compound; symmetry; system; method; remark; result; measured
CaNi5; P6/mmm; -; r2SCAN+rVV10; -; bulk modulus 144 GPa; -
Mn6Fe7; C2/m, No. 12; -; r2SCAN; -; volume 12.5 Å³ per atom; -
Rb2NaMoCl6; Fm-3m; -; HSE06; -; "birefringence at 193 nm on HSE06's bands 0.030; refractive index at 193 nm on HSE06's bands 1.93"; -
Ca2Si2Sb3P; C2; (110) surface; r2SCAN; -; surface energy 0.55 J/m²; -
Sc3Rh4; R-3, No. 148; -; r2SCAN+rVV10; -; volume 15.8 Å³ per atom; -
lithium gallate (LiGaO2); Pna2_1, No. 33; -; strained cells' stresses (r2SCAN+rVV10); -; longitudinal modulus, as AMSET was given it 165 GPa; -
Nb3B2; P4/mbm, No. 127; -; r2SCAN; -; "product of λ and the phonons' mean square energy in r2SCAN, with any correction for spin-orbit coupling 305 meV²; logarithmic mean energy of the phonons that couple in r2SCAN, with any correction for spin-orbit coupling 32.1 meV"; -
ilmenite-type lithium metaarsenate; -; -; r2SCAN+rVV10; -; "lattice thermal conductivity along a at 300 K by the Boltzmann equation in r2SCAN 29.26 W/(m K); lattice thermal conductivity along b at 300 K by the Boltzmann equation in r2SCAN 29.26 W/(m K); lattice thermal conductivity along c at 300 K by the Boltzmann equation in r2SCAN 8.15 W/(m K); free path beyond which half of the heat is carried at 300 K by the Boltzmann equation in r2SCAN 55.8 nm; mean lattice thermal conductivity with one isotope of each element at 300 K by the Boltzmann equation in r2SCAN 22.34 W/(m K); share of the heat-carrying phonons' scattering that is by four-phonon collisions at 300 K by the Boltzmann equation in r2SCAN 6.3 %"; -
Er7Au2Te2; C2/m, No. 12; -; r2SCAN+rVV10; -; "shear modulus 39 GPa; Young's modulus 98 GPa"; -
BaSr2OsO6(O2); P2/m, No. 10; -; r2SCAN; -; formation energy -2.10 eV per atom; -
InSnBr3; R3c, No. 161; -; r2SCAN+rVV10; with spin-orbit coupling; energy above competing phases 57 meV/atom; -
Fe8Al2Si; C2/m, No. 12; (10-1) face; r2SCAN; -; surface energy 2.17 J/m²; -
RbAgZrS3; P21/m; -; r2SCAN+rVV10; -; bulk modulus 38 GPa; -
NiPdF6; R-3, No. 148; wavelength: 589; HSE06; -; "refractive index at 589 nm on HSE06's bands 1.95; birefringence at 589 nm on HSE06's bands 0.043"; -
LaY3Se6; P2_1/m, No. 11; -; r2SCAN+rVV10; -; formation energy -2.25 eV per atom; -
CaIr2Si2; I4/mmm, No. 139; (001) face; r2SCAN; -; surface energy 1.35 J/m²; -
Nd6IrO12; R-3, No. 148; -; r2SCAN; -; bulk modulus 140 GPa; -
La3Ir3O11; Pn-3; -; r2SCAN; -; volume 12.6 Å³ per atom; volume = 12.60 Å³/atom (diffraction)
bcc antimony; -; (321) face; r2SCAN+rVV10; perhaps lowered by a distortion; surface energy 0.17 J/m²; -
Sr2Hf7O16; R-3; -; r2SCAN; -; lattice thermal conductivity in its best direction at 300 K by the Boltzmann equation in r2SCAN 6.62 W/(m K); -
NbNiB2; Pnma, No. 62; -; G0W0@r2SCAN; -; "lifetime of electrons at 2 eV by G0W0 8.0 fs; inelastic mean free path of electrons at 2 eV by G0W0 3.01 nm; inelastic mean free path of electrons at 5 eV by G0W0 0.7 nm; lifetime of holes at 2 eV by G0W0 4.6 fs; inelastic mean free path of holes at 2 eV by G0W0 0.8 nm"; -
NdOCl; P4/nmm; -; HSE06; 4f levels left out; calculated least direct gap 6.06 eV; NdOCl (P4/nmm): band gap = 4.57 eV (nanostructure)
A15 niobium-germanium; Pm-3n, No. 223; -; r2SCAN; the magnetic order is undecided; "largest atomic moment 0.09 μB; magnetisation 0.08 T; size of the spin polarisation at Fermi level 8 %; lead of parallel spins over the best other order 1 meV per magnetic atom"; -
Fe2SnS4; Pnma, No. 62; element: Fe; r2SCAN+U (U by linear response); -; band gap by r2SCAN+U, with its own U and no V 1.72 eV; -